- Sb impurity in Cu at 370 °C and −1.5 GPa: PBEsol barriers and modes in the five-frequency model (remark: positive pressure is hydrostatic tension) log10 of the solute's D in cm²/s -16.07
- NaBiCl6 (R-3): DD-RSH-CAM with spin-orbit coupling computed excess of the least direct gap over the band gap by DD-RSH-CAM 0.00 eV
- Hg3O2Cl2 (P21/c): r2SCAN meta-GGA net magnetic moment 0.00 μB/atom
- KYTe2 (R-3m): r²SCAN+rVV10 formation energy -1.67 eV/atom
- Cu Σ5(210) with B and Zr: DFT (PBE) work of separation 3.02 J/m², segregation energy -1.68 eV per solute, segregation energy of the least bound solute -1.93 eV, boundary expansion 1.02 Å
- cation-initiated Mg<sub>2</sub>Cd<sub>2</sub>Se<sub>3</sub>Te-on-In<sub>2</sub>PAs heterostructure containing As–Be atom pairs, with the substrate under −0.6% strain: DFT (PBEsol) size of the barrier's strain 2.88 %
- V<sub>2</sub>CN (R-3m, #166): r²SCAN+rVV10 largest atomic moment 0.39 μB, magnetisation 0.00 T, size of the spin polarisation at Fermi level 0.0 %, lead of parallel spins over the best other order -3 meV per magnetic atom
- PrCo2Ga7 (I4/mmm, no. 139): r2SCAN meta-GGA (remark: 4f levels left out) computed band gap 0.00 eV
- chlorine on the Si(111) surface strained by −1%: DFT (PBEsol) grafting energy -0.595 eV per site
- LaPtSb (F-43m, #216): HSE06 hybrid DFT computed least direct gap 0.78 eV
- Al<sub>20</sub>Ga<sub>28</sub>N<sub>48</sub>:Sn at a strain of +1%: VASP (PBEsol, Makov-Payne) (+/−) depth -0.472 eV, correlation energy U 1.02 eV, optical ionisation energy 0.751 eV
- LiTi<sub>2</sub>(PO<sub>4</sub>)<sub>3</sub> (R-3c, #167): r2SCAN meta-GGA volume 12.2 Å³/atom; vs observed: volume 12.11 Å³/atom (diffraction)
- ThUNi<sub>2</sub>Sn<sub>2</sub> (P-4m2, #115): r2SCAN meta-GGA formation energy -0.55 eV/atom
- rock-salt YP: r²SCAN+rVV10 formation energy -1.89 eV/atom; vs observed: formation enthalpy -73.7 kcal/mol (NaCl type)
- GaAs alloyed with 30% AlAs, co-doped with 10^19.75 cm⁻³ Be and 10^19.45 cm⁻³ Te and grown at 900 °C with an anion share of 0.6: VASP (PBEsol with hybrid band edges) log10 of the holes per cm³ 19.33, log10 of the solubility per cm³ 20.21, supersaturation -0.189 eV
- KYSiS<sub>4</sub> (P2<sub>1</sub>, #4): PBEsol ΔSCF Stokes shift of Ce³⁺ 0.34 eV
- L12 ScAl<sub>3</sub>: r²SCAN+rVV10 net magnetic moment 0.00 μB/atom
- CaAuAs (P6<sub>3</sub>/mmc, #194), (10-11) surface plane, same orientation, cut at a different position: DFT (PBE) surface energy 0.74 J/m2
- CdI (C2/m, #12): r2SCAN meta-GGA electronic permittivity by r2SCAN 5.12
- AcInSi (I4<sub>1</sub>md, #109): r2SCAN meta-GGA volume 27.9 Å³/atom
- CaCu<sub>4</sub>Al (Cmmm, #65): r2SCAN meta-GGA density 5.80 g/cm³, cohesive energy 3.76 eV/atom, states at Fermi level 0.461 per eV per atom
- YSbTe (I4/mmm, #139): r²SCAN+rVV10 volume 28.1 Å³/atom
- BaHgF<sub>4</sub> (R-3m, #166): r2SCAN meta-GGA density 6.77 g/cm³, energy above competing phases 46 meV/atom, cohesive energy 3.85 eV/atom
- BaLu<sub>2</sub>NiO<sub>5</sub> (P4/mbm, #127), (211) surface plane, non-spin-polarized: r2SCAN meta-GGA (remark: may be polar) surface energy 1.61 J/m2
- Ba<sub>2</sub>ScGaO<sub>5</sub> (Cmcm, #63): r2SCAN meta-GGA volume 15.3 Å³/atom
- GaN containing the Sr–O defect complex: HSE06 momentum matrix elements and transition energies radiative electron capture coefficient 2.06 10⁻¹³ cm³/s
- ZnTe incorporating 3% MgTe and 10^18.3 lithium atoms per cm³, grown at 1000 °C with anion share 0.55 under a hydrogen pressure of 10^0 bar and subsequently heat-treated at 450 °C: our DFT code (r²SCAN) log10 of the solubility per cm³ 20.64, supersaturation -0.779 eV
- CsPt<sub>2</sub> (P6/mmm, #191), (11-21) surface plane: DFT (PBE) surface energy 0.22 J/m2
- K2SiSe3 (C2/m): r2SCAN meta-GGA density 3.05 g/cm³, energy above competing phases -15 meV/atom, cohesive energy 3.46 eV/atom
- La<sub>2</sub>Pt<sub>8</sub>B<sub>8</sub>H (P-1, #2), non-spin-polarized: r2SCAN meta-GGA formation energy -0.48 eV/atom
- Cu<sub>5</sub>Ga (C2/m, #12): r2SCAN meta-GGA formation energy -0.07 eV/atom
- CAN-SiO<sub>2</sub> (346 K, 8 bar), CF<sub>4</sub> only: VASP (PBE-D3) barrier through the crystal 0.0931 RT, log10 of the Henry constant in mmol/(g bar) 0.315